Formula  Space group  Case  Theory  Remark  Result  measured
AgInGeSe4  I-4  -  GAM  -  average electron effective mass 0.15 m_e  -
Cs2SnPbSe6  P1  -1% biaxial strain in the (001) plane  PBEsol  -  theoretical energy band gap 0.4 eV  -
Zr$_{4}$HfSiN$_{2}$  P$\bar{6}$m2, #187  -  r2SCAN+SOC  -  V/N 17 Å^3/atom  -
CrOCl  -  atomically thin sheet  LDA (VWN)+U  -  largest on-site spin moment 2.697 μB  -
AgH$_{4}$WNSe$_{4}$  I$\bar{4}$, #82  -  PET-OMAD-S+D3(BJ) (machine-learned potential)  -  V/N 16 Å^3/atom  -
TiIr$_{4}$Ge$_{3}$  I4/mmm, #139  -  PBEsol  -  formation enthalpy -0.2 eV atom⁻¹  -
Mg$_{4}$Pd$_{2}$GaAl  P$\bar{6}$m2, #187  -  MS-B86bl  doubtful: the k-mesh, or the interpolation on it, may be too coarse  mean density of states in a window of roughly ±0.4 eV centred on E$_{F}$ 0.287 states/eV per atom  -
Cu$_{2}$ZnPbS$_{2}$Se$_{2}$  Fmm2, #42  -  PET-MAD-S 1.6 (machine-learned potential)  -  K$_{0}$ 63 GPa  -
CO2  Pnma  at 3 GPa  HSE06+D3  without LO-TO splitting  ω$_{max}$(Γ) 2497 cm⁻¹  CO2 (alpha-CO2 (cubic), Pa-3): highest zone-centre phonon 2344 cm⁻¹ (film, 65 K, infrared transmission spectroscopy)
paratellurite (TeO$_{2}$)  -  (001) biaxial strain, ε = +3%  WC  -  photon energy at which the absorption coefficient reaches 10 μm⁻¹ 3.143 eV; reflectance at 589 nm 21.04 %; RI at 589 nm 2.695; extinction coefficient at 589 nm 0.000; RI at 193 nm 2.027; extinction coefficient at 193 nm 1.453  unstrained TeO2 (P41212): refractive index 2.35
SbBSe  R$\bar{3}$m, #166  -  r2SCAN+rVV10  -  mean density of states in a window of roughly ±0.2 eV centred on E$_{F}$ 0.125 states/eV per atom; Hill shear modulus 26.45 GPa; Young's modulus (Voigt–Reuss–Hill average) 67.71 GPa; c$_{11}$ 141.3 GPa; c$_{12}$ 48.72 GPa; c$_{13}$ 13.42 GPa  -
ScSe$_{4}$  P4/mcc, #124  -  WC  -  mean density of states in a window of roughly ±0.2 eV centred on E$_{F}$ 0.296 states/eV per atom  -
CaCuAuGeS$_{4}$  C2, #5  -  PBEsol  -  average electron effective mass 0.30 m_e  -
CaCu$_{2}$O$_{3}$  Pmmn, #59  +3% uniaxial strain parallel to [100]  HISS  -  V/N 12 Å^3/atom  -
Mg4La4BiP3O2  Amm2  -  HSE06  -  formation enthalpy -1.5 eV atom⁻¹  -
Fe3Co3Pd4  P3m1  -  EAM (force field)  -  Hill shear modulus 51.06 GPa; Young's modulus (Voigt–Reuss–Hill average) 138.6 GPa; c$_{11}$ 245.2 GPa; c$_{12}$ 151.5 GPa; c$_{13}$ 104.3 GPa; c$_{33}$ 249.2 GPa  -
Y$_{2}$Ni$_{3}$ZnGe$_{4}$  P$\bar{4}$m2, #115  external pressure of 16 GPa  HSE06  -  theoretical energy band gap 0.0 eV  -
Fe$_{2}$Ga$_{2}$O$_{5}$  P$\bar{3}$m1, #164  -  HSE06  doubtful: it includes the strain energy of another functional's geometry  formation enthalpy -1.7 eV atom⁻¹  -
LiCd2GaS4  I-4  on the lattice of LiCd2GaSe4  MACE-MPA-0 (machine-learned potential)  -  c$_{44}$ 23.55 GPa; Voigt-Reuss-Hill Poisson ratio ν$_{VRH}$ 0.174; longitudinal sound velocity v$_{l}$ (polycrystalline) 3.721 km s⁻¹; polycrystalline transverse sound velocity 2.337 km s⁻¹; Debye temperature Θ$_{D}$ from the average sound velocity 255.6 K  -
CeFe2Al3  P6/mmm  -  PBEsol  not the ground state  theoretical energy band gap 0.0 eV  -
SrMoO4  I41/a  at 16 GPa  LDA  -  theoretical minimum vertical band gap 3.737 eV  -
Li$_{2}$SiF$_{6}$  P321, #150  -  PET-MAD-S 1.6 (machine-learned potential)  -  formation enthalpy -3.4 eV atom⁻¹  formation enthalpy -688.9 kcal/mol (298 K)
Nb$_{3}$Au  Pm$\bar{3}$n, #223  (001) biaxial strain, ε = -3.6%  BEEF-vdW  -  V/N 17 Å^3/atom  unstrained Nb3Au (Pm-3n): volume 17.73 Å³/atom (diffraction)
Ti$_{2}$WRu$_{4}$Co  C2/m, #12  -  PET-OMat-S (machine-learned potential)  -  K$_{0}$ 226 GPa  -
HoY2O4I  P4/mmm  -  HSE06  -  magnetic moment per atom 0.5 μB/atom  -
Li$_{2}$SrSe$_{2}$  P$\bar{3}$m1, #164  -  r2SCAN  -  directional harmonic mean hole mass ⟨1/m$_{h}$*⟩⁻¹ 0.571 m_e; Hill shear modulus 28.03 GPa; Young's modulus (Voigt–Reuss–Hill average) 67.88 GPa; c$_{11}$ 72.95 GPa; c$_{12}$ 18.18 GPa  -
alpha-SnSe  Pnma, #62  +1.5% [001] uniaxial strain, lateral dimensions fixed  r2SCANh  -  theoretical energy band gap 1.3 eV  unstrained SnSe (Pnma): band gap 0.88 eV (polycrystal, 95% dense, UV-Vis-NIR reflectance)
RuF2Cl2  Cmmm, #65  in the unit cell of RuF2Br2  rVV10  -  K$_{0}$ 10 GPa  -
Pb3SnSe3Te  Amm2  -2% biaxial strain in the (001) plane  GFN1-xTB (tight binding)  -  V/N 25 Å^3/atom  -
TiSb  P213  -  LDA (VWN)  -  mean density of states in a window of roughly ±0.2 eV centred on E$_{F}$ 0.547 states/eV per atom  -
Mg$_{3}$YTe$_{4}$  Cmmm, #65  (001) biaxial strain, ε = +3%  PBEsol  -  V/N 28 Å^3/atom  -
CsKO$_{8}$BrCl  R3m, #160  -  HSE06  -  unit-cell edge length a 5.946 Å; unit-cell edge length c 22.03 Å; crystallographic density D$_{x}$ 3.067 g cm⁻³; nearest-neighbor distance averaged over all atoms 1.789 Å  -